DFT results

formula, symmetry, case, method, remark, result, measured
orthorhombic SrHfO3, "Pnma, No. 62", "+3.6% biaxial strain in the (001) plane, other dimensions held", DFT-PBEsol, -, mean nearest-neighbour (NN) spacing 2.208 Å; minimum first-shell distance around O 2.105 Å; longest O bond length in the first coordination shell 2.137 Å, -
B2 TiRu, -, at 7.5 GPa, DFT-PBEsol, -, cell length a 3.014 Å; calculated density 9.032 g/cm3; mean nearest-neighbour (NN) spacing 2.610 Å; minimum first-shell distance around Ti 2.610 Å; longest Ti bond length in the first coordination shell 2.610 Å; ΔV/V_0 -2.971 %, "TiRu (CsCl type, Pm-3m) at ambient pressure: a = 3.06 Å"
orthorhombic LaTaO4, -, -, CHGNet 0.3.0 (machine-learned potential), -, average volume per atom 14.1 Å3/atom, volume 13.61 Å³/atom (diffraction)
Hf3TiW8, R3m, +0.8% uniaxial strain along [0001], DFT-PBE, -, calculated band-gap energy 0.00 eV, -
GaAl2Sb3, P3m1, -, DFT (LDA), -, average volume per atom 28.2 Å3/atom, -
CuSn4As3, "P-6m2, No. 187", -, DFT-PBEsol, -, average volume per atom 22.7 Å3/atom, -
MoTaSTe3, "P3m1, No. 156", on the lattice of MoVSTe3, DFT-PBE, -, calculated band-gap energy 0.00 eV, -
MgGeO2, P4/nmm, -, vdW-DF-cx, -, electron effective mass m* 0.46 m_0, -
PtBi2, "P31m, No. 157", -, DFT-PBE, -, average DOS within approximately ±0.4 eV of the Fermi level 0.431 states/eV per atom, -
Ti2TaAg3, "P4/mmm, No. 123", -, SevenNet-l3i5 (machine-learned potential), -, Hill shear modulus 38.73 GPa; Hill Young's modulus E_H 106.1 GPa; C11 201.9 GPa; C12 91.78 GPa; C13 114.4 GPa; C33 175.4 GPa, -
GeBiSbTe4, "P2, No. 3", +2.4% biaxial strain in the (001) plane, DFT-PBE, -, longest Bi bond length in the first coordination shell 3.537 Å; perpendicular strain ε_⊥ along the (001) normal -2.070 %, -
InAl2As3, "C222, No. 21", -0.8% uniaxial strain along [010], DFT-PBEsol, -, E_strained − E_unstrained 0.325 meV/atom; stress along the uniaxial loading direction (positive for tension) -0.490 GPa, -
NaMnF3, Pm-3m, -, DFT-PBEsol, not the ground state, average volume per atom 14.3 Å3/atom, NaMnF3 (Pnma): volume 12.76 Å³/atom (diffraction)
In2FBr, P4/mmm, -, DFT-PBEsol, -, calculated density 4.715 g/cm3; mean nearest-neighbour (NN) spacing 3.060 Å; cell length a 4.328 Å; c 6.177 Å; average distance from the In site to its 6 nearest neighbors 3.070 Å, -
CoNiO2, "P2/m, No. 10", "+2.4% biaxial strain in the (001) plane, other dimensions held", DFT (LDA), -, magnetic moment per atom 0.00 Bohr magnetons per atom, -
cubic LaAlO3, -, -, GW (G0W0 from PBE), -, calculated band-gap energy 4.57 eV, LaAlO3 (perovskite): band gap 5.6 eV (d-state bandgap)